Simulation summary

## rock-salt CaS in Fm-3m
rVV10 results
remark: without LO-TO splitting
highest phonon wavenumber at q = 0 (without LO–TO splitting): 225 1/cm
experiment: highest zone-centre phonon = 232 cm⁻¹ (infrared spectroscopy)

## Tl2TeBr6 in P4/mnc
OFR2 results
average volume per atom: 32.1 Å³/atom
experiment: volume = 33.10 Å³/atom (diffraction)

## orthorhombic LaGaO3
PBE results
B0: 155 GPa
experiment: bulk modulus = 165 GPa (second-order Birch-Murnaghan fit to published V-P data)

## B2 TiCo
LDA results
net spin moment: 0.00 μB/atom

## CdCl2-type CoCl2
PBE0 results
theoretical band gap Eg: 5.02 eV
experiment: optical gap = 3.35 eV (single crystal, charge-transfer absorption edge)

## LuSi in Cmcm
HSEsol results
E_form: -0.89 eV per atom

## α-SnO in P4/nmm
HSE06, corrected for spin-orbit coupling results
theoretical band gap Eg: 0.74 eV
experiment: band gap = 0.7 eV (indirect, approximate)

## spinel MnFe2O4
revPBE+D3 results
remark: D3 may have made this false
G (polycrystalline average): 48.0 GPa
orientation-averaged Young's modulus: 130 GPa
isotropic Poisson's ratio: 0.358
elastic stiffness c11: 194 GPa
elastic stiffness c12: 132 GPa
elastic stiffness c13: 132 GPa

## wurtzite GaN in P6_3mc
vdW-DF2 results
average volume per atom: 12.5 Å³/atom
experiment: volume = 11.52 Å³/atom (diffraction)

## Ba(IO3)2·H2O in C2/c
HSEsol results
theoretical Eg^dir: 5.26 eV

## cubic NiSe2
r2SCANh results
cell parameter a: 6.073 Å
experiment: a = 5.96 Å (powder)

## rock-salt ThS
MACE-MPA-0 (a learned potential that was trained on PBE), at its own relaxed structure and not DFT's results
E_form: -1.85 eV per atom
experiment: formation enthalpy = -94.5 kcal/mol (single crystal, 298 K)